| Compound | Symmetry | Theory | Compression modulus [GPa] | observed |
|---|---|---|---|---|
| LaMg5Ir2 | Immm | r²SCAN | 68 | - |
| CuScW2O8 | C2/c | r²SCAN | 138 | - |
| Sc5SbTe5 | C2/m | r2SCAN+rVV10 | 58 | - |
| PtIn7Se20 | P1 | r2SCAN+rVV10 | 17 | - |
| europium triiodide | Cmcm | r2SCAN+rVV10 | 19 | - |
| Ag8Cd16AuAl7O32 | C2 | r²SCAN | 73 | - |
| NiBeP | Pnma | r²SCAN | 151 | - |
| Li2Zr6BCl15 | I4/mmm | r2SCAN+rVV10 | 38 | - |
| Ti3NbIn2 | Cmmm | r²SCAN | 117 | - |
| tetradymite-type Sb2Te2Se | - | r2SCAN+rVV10 | 31 | bulk modulus = 44 GPa (powder, high-pressure X-ray diffraction) |
| UPtGa5 | P4/mmm | r²SCAN | 105 | - |
| Cs8Cu16V7WSe32 | P1 | r2SCAN+rVV10 | 23 | - |